Computed values

Experiment gives LaPd2P2 (I4/mmm) a = 4.188, c = 9.857 Å. PBEsol gives the lanthanum palladium phosphide LaPd₂P₂ in I4/mmm a lattice parameter a of 4.156 Å, a c-axis length of 9.889 Å, a crystallographic density Dx of 8.042 g/cm^3, an average distance from each atom to its closest neighbor of 2.523 Å, a distance from palladium to the closest atom in its first coordination shell of 2.474 Å and a maximum first-shell bond length around palladium of 2.474 Å.

PBE+D3(BJ) gives ordered SnS₁.₇₅Se₀.₂₅ in P3m1 a lattice parameter a of 3.688 Å, a c-axis length of 23.37 Å, a crystallographic density Dx of 4.695 g/cm^3, an average distance from each atom to its closest neighbor of 2.597 Å, a distance from selenium to the closest atom in its first coordination shell of 2.686 Å and a maximum first-shell bond length around selenium of 2.686 Å.

PBEsol predicts that the Ti-Nb-Al compound TiNbAl₆ in C2/m has a lattice parameter a of 9.398 Å, a lattice constant b of 3.818 Å, a c-axis length of 7.644 Å, a crystallographic density Dx of 4.014 g/cm^3, an average distance from each atom to its closest neighbor of 2.697 Å and an angle β between the conventional lattice vectors a and c of 114.1 deg.

PBE gives an ultrathin sheet of GeSb₄SnTe₈ (+1% uniaxial strain along a shortest lattice vector) a lattice parameter a of 4.365 Å, a lattice constant b of 7.492 Å, an average distance from each atom to its closest neighbor of 3.023 Å, a vertical height h between the lowest and highest atoms of 10.98 Å, a distance from antimony to the closest atom in its first coordination shell of 2.984 Å and a maximum first-shell bond length around antimony of 3.257 Å.

In experiments on unstrained CoNa5O2S (P4/mmm), a = 4.598, c = 8.056 Å (diffraction). PBE predicts that CoNa₅O₂S in P4/mmm (-1% biaxial strain in the (001) plane) has a lattice parameter a of 4.583 Å, a c-axis length of 8.066 Å, a crystallographic density Dx of 2.332 g/cm^3, an average distance from each atom to its closest neighbor of 2.202 Å, a distance from sodium to the closest atom in its first coordination shell of 2.283 Å and a maximum first-shell bond length around sodium of 2.307 Å.

LDA predicts that Ag2InGaTe4 in Fmm2 has a lattice parameter a of 8.781 Å, a lattice constant b of 8.806 Å, a c-axis length of 12.62 Å, a crystallographic density Dx of 6.199 g/cm^3, an average distance from each atom to its closest neighbor of 2.669 Å and a distance from indium to the closest atom in its first coordination shell of 2.809 Å.

PBE predicts that BGaP₂ in P-4m2 (Pmm2 order with 33% unlike pairs) has a lattice parameter a of 3.509 Å, a c-axis length of 10.33 Å, a crystallographic density Dx of 3.720 g/cm^3 and an average distance from each atom to its closest neighbor of 2.149 Å.

PBEsol gives the tantalum titanium silicide TaTi₃Si₄ in Pmmm (+2% uniaxial strain along [001]) a lattice parameter a of 3.520 Å, a lattice constant b of 4.285 Å, a c-axis length of 7.708 Å, a crystallographic density Dx of 6.240 g/cm^3, an average distance from each atom to its closest neighbor of 2.602 Å and a distance from silicon to the closest atom in its first coordination shell of 2.584 Å.

Measurements on NbCo2 (Fd-3m) find a = 6.75 Å (MgCu2 type (C15)). PBEsol predicts that the Nb-Co compound NbCo₂ in Fd-3m has a lattice parameter a of 6.636 Å, a crystallographic density Dx of 9.581 g/cm^3, an average distance from each atom to its closest neighbor of 2.481 Å, a distance from cobalt to the closest atom in its first coordination shell of 2.346 Å and a maximum first-shell bond length around cobalt of 2.346 Å.

In experiments on unstrained LaCo5 (CaCu5 type, P6/mmm), the density is 7.983 g/cm³ (X-ray density). In experiments on unstrained LaCo5 (P6/mmm), a = 5.105, c = 3.966 Å. PBEsol gives CaCu5-type LaCo5 in P6/mmm (-0.8% biaxial strain in the (11-20) plane) a lattice parameter a of 4.911 Å, a c-axis length of 3.893 Å, a crystallographic density Dx of 8.769 g/cm^3, an average distance from each atom to its closest neighbor of 2.477 Å, a distance from cobalt to the closest atom in its first coordination shell of 2.390 Å and a maximum first-shell bond length around cobalt of 2.491 Å.

PBE predicts that Ta2VSi6 in C222 (-1.5% biaxial strain in the (001) plane) has a lattice parameter a of 4.646 Å, a lattice constant b of 8.151 Å, a c-axis length of 6.568 Å, a crystallographic density Dx of 7.762 g/cm^3, an average distance from each atom to its closest neighbor of 2.536 Å and a distance from silicon to the closest atom in its first coordination shell of 2.515 Å.

PBE predicts that the Co-Pt-Pd-Ni compound Co₂Pt₃PdNi₂ in Pmm2 (-1% biaxial strain in the (100) plane) has a lattice parameter a of 3.790 Å, a lattice constant b of 3.782 Å, a c-axis length of 7.428 Å, a crystallographic density Dx of 14.46 g/cm^3, an average distance from each atom to its closest neighbor of 2.602 Å and a distance from palladium to the closest atom in its first coordination shell of 2.631 Å.